First-principles data

Crystal	Space group	System	Functional	Remark	Result	experimental value
brookite titania	-	+2.25% [100]/[001] shear strain	r2SCAN	-	lowest optical phonon at the zone centre (negative if imaginary) 119.3 cm⁻¹	-
ZnCd3SSe2Te	Cm	+3% uniaxial strain along [010], other dimensions held	PET-OMat-S (machine-learned potential)	-	lowest optical phonon at the zone centre (negative if imaginary) 34.54 cm⁻¹	-
TiMo intermetallic	Imma	-	r2SCAN	-	lowest optical phonon at the zone centre (negative if imaginary) 169.0 cm⁻¹; electron-phonon coupling constant λ 0.776; electrons' mean free path at 300 K 2.963 nm	-
NiAuIn	Imma	+2% uniaxial strain along [010]	r2SCAN	-	lowest optical phonon at the zone centre (negative if imaginary) 19.79 cm⁻¹	-
CaMgBiBr (calcium magnesium bismuth bromide)	R-3m	-	r2SCAN+D3(BJ)	-	lowest optical phonon at the zone centre (negative if imaginary) 45.15 cm⁻¹	-
NaBiHf2O6	Imm2	+2% uniaxial strain along [001], other dimensions held	HISS+SOC	-	lowest optical phonon at the zone centre (negative if imaginary) 52.31 cm⁻¹	-
Ti3Au intermetallic	P4/mmm	-1% equibiaxial strain in (001)	r2SCAN	-	lowest optical phonon at the zone centre (negative if imaginary) 102.0 cm⁻¹	-
wolframite-type zinc molybdenum oxide	-	uniaxially strained by +3% along [001]	PBEsol	-	lowest optical phonon at the zone centre (negative if imaginary) 83.85 cm⁻¹	-
Zn3BiClI2	Pm	-	LDA+SOC	-	lowest optical phonon at the zone centre (negative if imaginary) 18.21 cm⁻¹	-
SnSi4C5	Imm2	-	r2SCAN	-	lowest optical phonon at the zone centre (negative if imaginary) 157.8 cm⁻¹; mean lattice thermal conductivity at 300 K 129.4 W/(m K); mean lattice thermal conductivity at 300 K with a single isotope of each element 152.5 W/(m K)	-
NbPt2Zn3 intermetallic	P4/mmm	-	PBEsol	-	lowest optical phonon at the zone centre (negative if imaginary) 70.71 cm⁻¹; resistivity from phonons at 300 K (in the basal plane) 10.28 μΩ cm; resistivity from phonons at 300 K (along c) 13.21 μΩ cm; electron-phonon coupling constant λ 0.233; electrons' mean free path at 300 K 15.96 nm	-
Ta3In intermetallic	Pm-3n	pressurized to 6 GPa	PBEsol	doubtful	lowest optical phonon at the zone centre (negative if imaginary) 70.22 cm⁻¹	-
KNaNb2O6	Pm	-	r2SCAN	-	lowest optical phonon at the zone centre (negative if imaginary) 43.08 cm⁻¹; mean electronic relative permittivity 4.840; long-wavelength refractive index (mean over directions) 2.200	KNaNb2O6 (alloy, Amm2): electronic permittivity = 4.8 (99% dense, 295 K, oscillator fit to infrared reflectivity and THz spectra); Na0.5K0.5NbO3 (alloy, Amm2): refractive index = 2.247 (film, at 670 nm, in the basal plane, 298 K, waveguide refractometry)
Sr2TeI2	P-3m1	-1% biaxial strain in the (0001) plane	LDA	-	lowest optical phonon at the zone centre (negative if imaginary) 47.20 cm⁻¹	-
PtCu2Zn3 intermetallic	P4/mmm	keeping the PtAu2Zn3 lattice	PET-MAD-S 1.6 (machine-learned potential)	-	lowest optical phonon at the zone centre (negative if imaginary) 43.41 cm⁻¹	-
FeIr7 intermetallic	Fm-3m	-	HSE06	not the ground state	lowest optical phonon at the zone centre (negative if imaginary) 101.4 cm⁻¹	-
V2Al3 intermetallic	C2/m	under uniaxial strain of +2% in the [001] direction, other dimensions fixed	PBEsol	-	lowest optical phonon at the zone centre (negative if imaginary) 184.4 cm⁻¹	-
Cs2BaCd2O4	C2/m	-	HSE06	-	lowest optical phonon at the zone centre (negative if imaginary) 41.06 cm⁻¹	-
MgK2ZnF6 (magnesium potassium zinc fluoride)	Fm-3m	-	SevenNet-l3i5 (machine-learned potential)	-	lowest optical phonon at the zone centre (negative if imaginary) 68.82 cm⁻¹	-
AgTl2TaO4 (silver thallium tantalum oxide)	Cm	keeping the KTl2TaO4 lattice	SevenNet-l3i5 (machine-learned potential)	-	lowest optical phonon at the zone centre (negative if imaginary) -31.10 cm⁻¹	-
HfNiCuSi2 (hafnium nickel copper silicide)	I-4m2	-	r2SCAN	-	lowest optical phonon at the zone centre (negative if imaginary) 133.5 cm⁻¹	-
magnesium metastannate	Pnma	-	r2SCAN+D3(BJ)-ATM	-	lowest optical phonon at the zone centre (negative if imaginary) -149.3 cm⁻¹; mean electronic relative permittivity 3.776; long-wavelength refractive index (mean over directions) 1.943	-
Ir3PtAl4 intermetallic	P4/mmm	-	PET-OMAD-S (machine-learned potential)	-	lowest optical phonon at the zone centre (negative if imaginary) 56.18 cm⁻¹	-
CsIrTe2	P63/mmc	-	r2SCAN	-	lowest optical phonon at the zone centre (negative if imaginary) 25.12 cm⁻¹; mean electronic relative permittivity 10.73; long-wavelength refractive index (mean over directions) 3.276	-
Sc3Te2Se	P-3m1	-4.5% uniaxial strain along [0001]	HSE06	-	lowest optical phonon at the zone centre (negative if imaginary) 102.4 cm⁻¹	-
Ga2AlTe3	C2/m	+1.2% uniaxial strain along [010]	r2SCAN+D3(BJ)	-	lowest optical phonon at the zone centre (negative if imaginary) 42.04 cm⁻¹	-
MgZrPbO5 (magnesium zirconium lead oxide)	P-1	-	PBEsol	-	lowest optical phonon at the zone centre (negative if imaginary) 81.75 cm⁻¹; mean electronic relative permittivity 5.389; long-wavelength refractive index (mean over directions) 2.321	-
MgCd4S2Se3	R3m	-	PBEsol	-	lowest optical phonon at the zone centre (negative if imaginary) 24.84 cm⁻¹	-
MgYPt2	P4/mmm	-	HSE06	-	lowest optical phonon at the zone centre (negative if imaginary) 97.08 cm⁻¹	-
TaIr5 intermetallic	C2/m	-	MACE-MPA-0 (machine-learned potential)	-	lowest optical phonon at the zone centre (negative if imaginary) 95.66 cm⁻¹	-
CaLiAs (calcium lithium arsenide)	I4/mmm	-	PET-OMAD-S (machine-learned potential)	-	lowest optical phonon at the zone centre (negative if imaginary) 81.67 cm⁻¹	-
VNiGa2 intermetallic	P4/mmm	-	PBEsol	-	lowest optical phonon at the zone centre (negative if imaginary) 142.3 cm⁻¹; resistivity from phonons at 300 K (in the basal plane) 32.51 μΩ cm; resistivity from phonons at 300 K (along c) 35.52 μΩ cm; electron-phonon coupling constant λ 0.723; electrons' mean free path at 300 K 5.384 nm	-